Calculated properties

[DFT-r2SCAN] BaGe7P12 (R-3, rhombohedral): calculated band gap = 1.3 eV [measured: band gap 1.6 eV (powder, diffuse reflectance)]
[PET-MAD-S 1.6 (machine-learned potential)] Mg-Au-In compound Mg3Au2In (P4/mmm, tetragonal), (1 0 1)-oriented surface, 6.3 Å thick film: surface energy = 0.9 J/m²
[DFT-HSE06] Zr-Ti-Pd compound ZrTi3Pd12 (P4/mmm, tetragonal), neutral titanium vacancy (V_Ti) (site 1 of 2), 32-atom host supercell, chemical potentials taken from the elemental phases (remark: doubtful: it includes the strain energy of another functional's geometry): formation energy = 2.8 eV
[DFT-r2SCAN] gallium aluminum arsenide Ga4Al3As7 (C2, monoclinic): calculated widest gap near the Fermi level = 1.667 eV, calculated gap between filled and empty levels = 1.667 eV
[HISS] potassium vanadium chloride KVCl6 (F-43m, cubic), (1 1 0)-oriented surface, 13.6 Å thick film: electron affinity = 6.3 eV
[DFT-r2SCAN] TiMnCo4 (F-43m) (remark: doubtful): density of states within about 0.4 eV of the Fermi level = 0.882 states/eV per atom, spin polarisation near the Fermi level = -52.30 %, largest spin moment on one atom = 3.762 μB
[rev-vdW-DF2] V-Al compound V2Al (I4/mmm, tetragonal): density of states within about 0.4 eV of the Fermi level = 1.028 states/eV per atom
[DFT (LDA)] Ta5VSn2 (P-4m2), Hf substituting for V, 1 in 4: density of states within about 0.4 eV of the Fermi level = 1.083 states/eV per atom
[OFR2] Ti2ZrGeO8 (C222, orthorhombic): calculated widest gap near the Fermi level = 2.582 eV, calculated gap between filled and empty levels = 2.582 eV
[PBEsol+U] 2H-AlCuO2 (10-10) surface, 12.3 Å thick film: ionization potential = 5.2 eV
[DFT-r2SCAN] Ir-Rh-Co compound Ir8Rh2Co (C2/m, monoclinic): lattice constant a = 13.74 Å, lattice constant b = 3.815 Å, lattice constant c = 6.026 Å, density = 19.63 g/cm³, mean distance to the nearest neighbour = 2.673 Å, β of the conventional cell = 105.2 °
[DFT-HSE06] manganese oxide MnO2 (Pnnm, orthorhombic), neutral oxygen vacancy (V_O), simulation box of 24 atoms: density of states within about 0.4 eV of the Fermi level = 0.018 states/eV per atom, net spin moment of the cell = 0.000 μB, largest spin moment on one atom = 3.266 μB
[PET-OMat-S (machine-learned potential)] Fe-Ga compound FeGa (R-3m, rhombohedral), copper atom occupying an iron lattice site (Cu_Fe) (site 1 of 3), on 1 of 13 sublattice sites: substitution energy = 0.7 eV
[DFT-HSE06] sodium bismuth fluoride NaBiF6 (R-3, rhombohedral), lithium atom occupying a sodium lattice site (Li_Na), on 1 of 4 sublattice sites: calculated widest gap near the Fermi level = 5.348 eV, calculated gap between filled and empty levels = 5.289 eV
[DFT-PBEsol] platinum silicide Pt2Si (P31m, trigonal), gold atom occupying a platinum lattice site (Au_Pt) (11-fold site), on 1 of 18 sublattice sites: lattice constant a = 6.468 Å, lattice constant c = 3.580 Å, mean distance from the doped site to its 11 nearest neighbours = 2.813 Å, change in volume per atom = 0.584 %
[optB88-vdW] Nb2HfSi2C5 (Cm, monoclinic): density of states within about 0.4 eV of the Fermi level = 0.355 states/eV per atom